Calculated properties

With DFT-r2SCAN, we obtain for HfTeS (space group #62) a computed bandgap energy of 0.15 eV. In experiments on Li3N (P6/mmm), the band gap is 2.2 eV (300 K). With DFT-HSE06, we obtain for Li3N (space group P63/m) a computed bandgap energy of 0.29 eV. With DFT-HSE06, we obtain for MgSi2B12 (space group #55) a computed bandgap energy of 2.51 eV. Calculations on Zn2AlPN4 (space group Pc) with DFT-HSE06 yield a computed bandgap energy of 4.59 eV. In the lab, SrSiN2 (P21/c) shows a band gap of 4.2 eV (powder, diffuse reflectance). Calculations on SrSiN2 (space group #14) with DFT-HSE06 yield a computed bandgap energy of 4.06 eV. Calculations on Pb2Na2TeSe2 (space group #160) with HSE06 with spin-orbit coupling yield a computed bandgap energy of 1.01 eV. Calculations on InBiRb2S4 (space group #13) with DFT-HSE06 yield a computed bandgap energy of 2.65 eV. Calculations on PdHg6Ag12Ge5S24 (space group #1) with r²SCANh yield a computed bandgap energy of 0.49 eV. With HSEsol, we obtain for ThCd16Ge15As32 (space group P-4) a computed bandgap energy of 0.62 eV. With DFT-HSE06, we obtain for Ba22Rb2Si8O39 (space group #83) a computed bandgap energy of 3.28 eV. With DFT-HSE06, we obtain for OsIr3Sb3Te2S3 (space group #4) a computed bandgap energy of 1.38 eV. With DFT-r2SCAN, we obtain for Mg2LaPN4 (space group #152) a computed bandgap energy of 2.97 eV. With DFT-HSE06, we obtain for CeTl2O3 (space group #12) a computed bandgap energy of 2.01 eV. With DFT-HSE06, we obtain for Rb4Nb4SbO24B7 (space group #1) a computed bandgap energy of 4.52 eV. With DFT-r2SCAN, we obtain for Bi2TeO6 (space group #64) a computed bandgap energy of 2.04 eV. Calculations on BeMgF4 (space group #63) with DFT-HSE06 yield a computed bandgap energy of 9.64 eV. As measured, AlGaO3 (alloy, R-3c) has a band gap of 6.45 eV (film, XPS energy-loss onset). Calculations on AlGaO3 (space group #33) with DFT-HSE06 yield a computed bandgap energy of 5.45 eV. Experiment gives BP (zinc blende, F-43m) a band gap of 2.0 eV. With DFT-HSE06, we obtain for BP (space group P63mc) a computed bandgap energy of 2.04 eV. With DFT-r2SCAN, we obtain for L21 AlTiFe2 a computed bandgap energy of 0.00 eV. Calculations on Ta16TiAl7O48 (space group #69) with DFT-r2SCAN yield a computed bandgap energy of 0.00 eV. Calculations on ordered Cu3Te1.5S0.5 (space group #161) with DFT-HSE06 yield a computed bandgap energy of 0.00 eV. With DFT-HSE06, we obtain for V3S4 (space group P63/m) a computed bandgap energy of 1.09 eV. With DFT-HSE06, we obtain for SnZn2S4 (space group #82) a computed bandgap energy of 2.58 eV. Experimentally, ZnGeN2 (Pna21) has a band gap of 3.3 eV (orthorhombic, direct). With DFT-HSE06, we obtain for orthorhombic zinc germanium nitride a computed bandgap energy of 3.21 eV.